1. Hf$_{4}$TiS$_{5}$Se$_{5}$ (P3m1): r2SCANh theoretical smallest direct gap 0.898 eV
2. Sc2InS (P63/mmc): DFT (PBEsol) density of states within about 0.2 eV of the Fermi level 0.514 states/eV per atom, shear modulus (Hill average) 50.06 GPa, Young's modulus (Hill average) 125.0 GPa, elastic constant C11 134.9 GPa, elastic constant C12 45.71 GPa, elastic constant C13 60.26 GPa
3. Zn$_{3}$SnO (Pm$\bar{3}$m): AM05 density of states within about 0.2 eV of the Fermi level 0.423 states/eV per atom
4. ZrRuSi (P$\bar{6}$2m): TM (remark: doubtful: the k-mesh, or the interpolation on it, may be too coarse) reflectance at 589 nm 55.33 %, refractive index at 589 nm 4.221, extinction coefficient at 589 nm 3.247
5. BiAsTe (Pnma), on the lattice of BiAsSe: DFT (r2SCAN) density of states within about 0.4 eV of the Fermi level 0.131 states/eV per atom
6. TiW$_{3}$S$_{4}$Se$_{4}$ (P3m1): PBEsol+DMFT largest lasting moment of a d shell in the paramagnet 0.051 μB, largest instantaneous moment of a d shell 1.491 μB, mass enhancement of the quasiparticles 1.063
7. RbCuCoTe$_{2}$ (I$\bar{4}$m2), with the lattice vectors of RbCuMnTe$_{2}$: MS-PBEl density of states within about 0.2 eV of the Fermi level 0.305 states/eV per atom, spin polarisation near the Fermi level -9.76 %, largest spin moment on one atom 2.303 μB
8. MgZnS$_{2}$ (P$\bar{4}$m2), under biaxial strain of +1.5% in the (001) plane, other dimensions fixed: SevenNet-l3i5 (machine-learned potential) energy relative to the unstrained cell 3.925 meV/atom, mean in-plane stress, positive in tension 1.878 GPa
9. MgMnCu$_{4}$Zn$_{2}$ (P4/mmm), +3% equibiaxial strain in (100): PET-OMat-S (machine-learned potential) volume 14 Å³/atom
10. Fe2Co2Pd4As3P (Fmm2), +2.4% shear strain between [010] and [001]: DFT (r2SCAN) theoretical band gap 0.0 eV
11. UAsSe (P4/nmm): AM05 density of states within about 0.2 eV of the Fermi level 1.988 states/eV per atom, spin polarisation near the Fermi level 81.32 %, largest spin moment on one atom 2.089 μB [lab value: ordered moment = 1.5 μB (ZrSiS type, for U)]
12. H2Cd2O3 (P-3m1): DSH theoretical band gap 2.9 eV
13. Sn$_{2}$Cd$_{2}$S$_{3}$Te (P4mm): DFT (PBEsol) volume 24 Å³/atom
14. Nb$_{2}$WCo$_{4}$Ag (Pmmm), with the lattice vectors of Nb$_{2}$WCo$_{4}$Ni: TM theoretical band gap 0.0 eV
15. Ba4ZrTaRu2O12 (R-3m): DFT (PBEsol) (remark: doubtful: the average over energy may be far from the value at the Fermi level itself, and can even change the other way) density of states within about 0.4 eV of the Fermi level 0.296 states/eV per atom, spin polarisation near the Fermi level -62.57 %
16. TiWAs (P$\bar{6}$2m): DFT (r2SCAN) density 10.93 g/cm³, mean distance to the nearest neighbour 2.577 Å, lattice constant a 6.947 Å, lattice constant c 3.345 Å, mean distance from the W site to its 12 nearest neighbours 2.840 Å
17. Ba$_{3}$W$_{2}$O$_{9}$ (R$\bar{3}$m), 3 GPa: hybrid DFT (HSE06) lattice constant a 5.691 Å, lattice constant c 20.69 Å, density 7.928 g/cm³, mean distance to the nearest neighbour 2.077 Å, shortest distance from Ba to its first shell of neighbours 2.763 Å, longest distance from Ba to its first shell of neighbours 3.005 Å
18. GeBi$_{2}$Se$_{4}$ (R$\bar{3}$m): PET-OMat-S (machine-learned potential) volume 26 Å³/atom
19. MnRhZn$_{6}$ (Fm$\bar{3}$m): DFT (r2SCAN) magnetic moment 0.4 μB/atom
20. C$_{32}$H$_{30}$O$_{8}$S$_{2}$ (P$\bar{1}$), 1 GPa: HSE06+D3(BJ) (remark: doubtful: the cell isn't fully relaxed) volume 9 Å³/atom [lab value: C32H30O8S2 (P-1) at ambient pressure: volume = 9.78 Å³/atom (100 K, diffraction)]
21. Sn$_{5}$S$_{2}$SeTe$_{2}$ (R$\bar{3}$m), +0.8% equibiaxial strain in (0001): optPBE-vdW energy relative to the unstrained cell 0.786 meV/atom, mean in-plane stress, positive in tension 0.553 GPa
22. Hf2Zr6ON (Fm-3m), +0.5% uniaxial strain along [110]: DFT (PBEsol) volume 18 Å³/atom
23. MgLi$_{2}$SiS$_{2}$Se$_{2}$ (Pm), Pm chemical order, 50% hetero-pairs: DFT (r2SCAN) (remark: doubtful: it includes the strain energy of another functional's geometry) formation energy -1.2 eV/atom
24. fct CoPt, +3.38% shear, axes [100] and [001]: DFT (PBEsol) magnetic moment 1.1 μB/atom [lab value: unstrained CoPt (P4/mmm): net moment = 1.2 μB/atom]
25. Ca8Ni3Pt (Pm), -2.4% uniaxial strain along [001], other dimensions held: v2-sregTM density of states within about 0.4 eV of the Fermi level 0.751 states/eV per atom
26. ZnCd$_{4}$Se$_{5}$ (I$\bar{4}$): DFT (LDA) formation energy -0.5 eV/atom
27. carbon disulfide (CS$_{2}$) (P4$_{2}$/mnm): rVV10 bulk modulus 8 GPa
28. O1-nickel dioxide, +3% strain applied along the [0001] axis: r2SCAN+D3(BJ) volume 10 Å³/atom
29. BaRhIrSn2 (I-4m2), +2.4% biaxial strain in the (100) plane: DFT (LDA) density of states within about 0.2 eV of the Fermi level 0.436 states/eV per atom
30. indium bismuthide (InBi) (C2/m): DFT (PBEsol) (remark: doubtful) energy relative to the P2/m order with 50% unlike pairs -25.25 meV/atom
31. HfZrVTe$_{6}$ (Cm): BEEF-vdW density of states within about 0.2 eV of the Fermi level 0.573 states/eV per atom, spin polarisation near the Fermi level 62.73 %, largest spin moment on one atom 1.666 μB
32. In$_{3}$Al$_{2}$P$_{4}$As (Imm2): DFT (r2SCAN) formation energy -0.5 eV/atom